Calculated properties

According to PBEsol, the (110) face of AlMgSc₂ [Fm3̄m, no. 225] (7.3 Å thick film) has a work function φ of 4.01 eV.

According to LDA (VWN), L12 Fe₃Pt has a magnetic moment per atom of 1.85 μ_B/atom. Experiment gives Fe0.75Pt0.25 (alloy, Fm-3m) a saturation moment per atom of 2.2 μB (magnetization).

According to PBE, Co₃Ge₂ [P6̄m2, no. 187] has a DOS near E_F (about ±0.2 eV) of 0.853 states/eV per atom, a spin polarization near the Fermi level of -26.33 % and a largest atomic spin magnetic moment of 0.812 Bohr magnetons.

According to PBE, Fe2ZrSi2 [I4/mmm] has a theoretical E_gap of 0.00 eV.

At the HSE06@PBE level, a neutral selenium vacancy (V_{Se}) (next to 3 Ge and 3 Sb) in BiGeSbSe₄ [R3m, no. 160] (28-atom supercell) (remark: doubtful: the step to a band edge, which was taken from another method's bands, may not hold here) shows a theoretical highest occupied to lowest unoccupied eigenvalue gap of 0.000 eV.

At the PBEsol level, the (010) surface of Si4CGe3 [Cm] (9.2 Å film) shows a DOS near E_F (about ±0.2 eV) of 0.269 states/eV per atom.

At the r2SCAN level, Si substituting for C in Nb5C2N3 [P-6m2] (1 in 8) shows an energy of substitution of 3.30 eV.

According to LDA, WSSe [P-3m1] has a theoretical widest gap in the density of states around E_F of 0.644 eV and a theoretical highest occupied to lowest unoccupied eigenvalue gap of 0.644 eV. Measurements on WSSe (P3m1) find an optical gap of 1.84 eV (film, 1 layer, photoluminescence band centre).

According to SCAN, the (0001) face of beta-N₄Si₃ (5.9 Å thick film) has an ionization energy of 6.43 eV.

At the PET-OMAD-S (machine-learned potential) level, C₂Ge₂Si [Cm, no. 8] shows an E_f of 0.71 eV atom⁻¹.

According to HSE06@PBE, the (112̄0) face of delafossite AgAlO₂ [R3̄m, no. 166] (5.8 Å thick film) has an EA of 3.67 eV.

At the PBE level, the (110) face of Li₂O₃Si [Cmc2₁, no. 36] (9.2 Å thick film) shows an ionization energy of 6.93 eV.